Computed values

Formula; Symmetry; System; Functional; Remark; Volume [Å^3/atom]; experimental value
NaCuH2O2; C2, #5; -; PBEsol; -; 10.9; -
zircon-type yttrium phosphate; -; -; PBEsol; -; 11.9; volume = 11.87 Å³/atom (diffraction)
Bi2S3 (bismuth sulfide); R-3m, #166; -; LDA; -; 24.7; Bi2S3 (Pnma): volume = 24.91 Å³/atom (diffraction)
cubic potassium tantalate; -; -; PBE; -; 13.1; volume = 12.69 Å³/atom (298 K, diffraction)
ordered Ni2Ge0.25Si0.75; Imm2, #44; at 8 GPa; r2SCAN+rVV10; -; 10.4; -
PbZn3S4; P3m1, #156; -; r2SCAN; -; 22.6; -
NbVO5; Pmn21, #31; -; r2SCAN; -; 13.1; -
Zn6SeSTe4; C222, #21; -; PBE+D3(BJ); -; 26.4; -
proustite (silver thioarsenite); -; -3% strain applied along the [0001] axis; SevenNet-l3i5 (machine-learned potential); doubtful: it relaxed to a cell whose proportions differ from the given one's by over 8%; 22.9; unstrained Ag3AsS3 (R3c): volume = 20.98 Å³/atom (diffraction)
WRu; P-6m2; -; PBEsol; -; 14.5; -
Sn4C3Ge; P3m1, #156; -1.2% equibiaxial strain in (11-20); rev-vdW-DF2; -; 18.7; -
hexagonal gallium nitride; -; -0.75% equibiaxial strain in (0001); r2SCAN+D3(BJ)-ATM; -; 11.2; unstrained GaN (P63mc): volume = 11.52 Å³/atom (diffraction)
SnReS4; P-6m2, #187; -; PBE+D3(BJ); -; 19.6; -
K2NiO2; I4/mmm; -3% biaxial strain in the (001) plane; PBEsol; -; 18.5; unstrained K2NiO2 (I4/mmm): volume = 20.06 Å³/atom (diffraction)
V2Te3; R-3; +2% biaxial strain in the (0001) plane; PBE; -; 25.6; -
K6NBr3; Fm-3m, #225; -; PBEsol+D3; -; 35.8; -
InBP2; P-3m1, #164; -; PBEsol; -; 16.3; -
6H-cadmium iodide; P-3m1, #164; +1.5% equibiaxial strain in (0001); PBE+D3(BJ); -; 36.1; unstrained CdI2 (P3m1): volume = 35.47 Å³/atom (diffraction)
layered perovskite potassium tetrafluoronickelate(II); -; -; r2SCAN; -; 14.9; volume = 14.99 Å³/atom (diffraction)
CaMgAsBr; Pmm2, #25; -; PET-OMat-S (machine-learned potential); -; 33.4; -
MoW2NbC4; Pmm2, #25; at 5 GPa; PBEsol; -; 10.4; -
La2CoHfO6; Fm-3m, #225; -; CHGNet 0.3.0 (machine-learned potential); not the ground state; 13.2; -
CdAl4O7; C2/c; -; rSCAN; -; 12.1; -
ZrGeSi; F222, #22; -; PET-OMat-S (machine-learned potential); -; 17.6; -